At the r²SCAN level, LiAuGe2Cl6 (#205) shows a mean atomic volume of 25.9 Å³/atom.
At the r²SCAN level, K3Pb5ThF17 (#1) shows a density of 6.65 g cm⁻³, a formation energy ΔEcp relative to the most competing phases of 9 meV atom⁻¹ and an E_coh of 4.49 eV atom⁻¹.
According to r²SCAN, the (103) surface of Zn2TeS (I-42d) has a surface formation energy of 0.51 J m⁻².
At the r2SCAN+U level, LiMg2O2F (#164) shows a total magnetic moment per atom of 0.00 Bohr magnetons per atom.
According to r²SCAN, BeO (F-43m) has a mean atomic volume of 6.9 Å³/atom. In the lab, BeO (P63mc) shows a volume of 6.90 Å³/atom (diffraction).
According to r²SCAN, ScBeB4 (#65) has a minimum over directions of the r2SCAN phonon-limited resistivity ρ at 300 K of 4.65 uOhm cm, a resistivity anisotropy ρ_max/ρ_min (r2SCAN) of 4.64, a phonon contribution to the resistivity at 77 K (Ziman formula, r2SCAN meta-GGA) of 0.23 uOhm cm, a phonon-limited temperature coefficient of resistivity α (300 K) of 0.568 % per K, a Drude momentum relaxation time at T = 300 K calculated with r²SCAN of 21.6 fs and a plasma energy ħω_p (r2SCAN) of 4.98 eV.
According to r²SCAN, Ta9Ir8AuGa2Ge7 (P3m1) has a LTC in the direction of easiest heat flow at 300 K from the phonon Boltzmann equation at the r2SCAN level of 23.69 W m⁻¹ K⁻¹.
At the r²SCAN level, Fe2Rh3Al (#164) shows a density of 9.28 g cm⁻³, a formation energy ΔEcp relative to the most competing phases of 12 meV atom⁻¹, an E_coh of 5.42 eV atom⁻¹ and a total density of states (TDOS) at EF of 0.80 per eV per atom.
According to r²SCAN, Li4RhAu6Ge6 (#229) has a computed Eg of 0.00 eV.
At the r2SCAN, from the Fermi surface level, Cu2Si2As3P (#5) shows a mean intraband plasma frequency of 3.62 eV.
At the Boltzmann equation in r2SCAN level, NaLaFe6Pd2Sb24 (#148) (temperature: 300) shows a lattice thermal conductivity (κxx + κyy + κzz)/3 at 300 K (r2SCAN, BTE) of 3.32 W m⁻¹ K⁻¹, a minimum over directions of the lattice thermal conductivity κl at 300 K from r2SCAN Boltzmann transport of 3.20 W m⁻¹ K⁻¹, a highest-to-lowest directional ratio of lattice thermal conductivity κl at 300 K obtained by solving the BTE with r2SCAN force constants of 1.12, an average phonon linewidth-to-frequency ratio at 300 K from the Boltzmann transport equation with r2SCAN of 0.85 % and a fractional contribution of intermode tunnelling to κph at T = 300 K from the phonon Boltzmann equation in r2SCAN of 7.34 %.
At the r²SCAN level, the (110) surface of Al2O3 (Cmc21) shows an ionization energy of 8.64 eV.
According to isotropic Eliashberg theory in r2SCAN, Ti4MoAl (#65) has a Tc (isotropic Migdal–Eliashberg) of 1.2 K.
At the r2SCAN+rVV10 level, the NaCa2Lu2AsSe2S2(101) surface (#12) shows a surface formation energy of 0.68 J m⁻².
At the r²SCAN level, BaAgCrTeO6 (#216) shows a ΔEf of -1.68 eV atom⁻¹.
At the r²SCAN level, BaPt3 (#166) shows a density of 12.18 g cm⁻³, a formation energy ΔEcp relative to the most competing phases of -1 meV atom⁻¹, an E_coh of 5.47 eV atom⁻¹ and a total density of states (TDOS) at EF of 0.53 per eV per atom.
According to r²SCAN, BaNbO3 (P23) has a second-largest principal plasma energy ħω_p as a fraction of the largest of 1, a solar absorptance of a flat surface of 78 %, a luminous transmittance in daylight (10 nm film) of 86 %, a plasmonic figure of merit −ε′/ε″ at 633 nm of 0.00, a reflectance (633 nm) of 12 % and a difference in reflectivity between polarization directions at a wavelength of 633 nm of 0 points.
At the r²SCAN level, Li3HTe (Pm-3m) shows a B0 of 35 GPa.
According to r2SCAN+rVV10, the (11-20) surface plane of MgPo (magnesium polonide) (#186) has a surface formation energy of 0.35 J m⁻².
According to AMSET without the carriers' screening of phonons (r2SCAN's bands fitted to HSE06's, with spin-orbit coupling), Sn3SeS2 (#62) (temperature: 900, bands: hse06, carriers: electrons, doping: 19) has an n-type Seebeck coefficient S (10¹⁹ cm⁻³, 900 K, AMSET) of -303 μV/K, a maximum n-type power factor at 900 K (AMSET) of 17.7 μW/(cm K²), a peak n-type thermoelectric power factor S²σ at 900 K along the most favorable axis, from AMSET of 41.5 μW/(cm K²), a best-to-worst-axis S²σ ratio at 900 K from AMSET, at the electron concentration that maximizes the best-axis S²σ of 6.0 and a peak dimensionless figure of merit for electron carriers at 900 K with an assumed phonon thermal conductivity κph of 0.62.
At the r2SCAN+rVV10 level, (SF3)(BF4) (trifluorosulfonium tetrafluoroborate) (#186) shows a B0 of 13 GPa.
At the r²SCAN level, CsZnAl2As3 (#131) shows a ΔEf of -0.59 eV atom⁻¹.
At the r²SCAN level, SrCa3Si4 (#25) shows a computed Eg of 0.00 eV.
According to r²SCAN, YTh2H6 (#139) has a ΔEf of -0.65 eV atom⁻¹.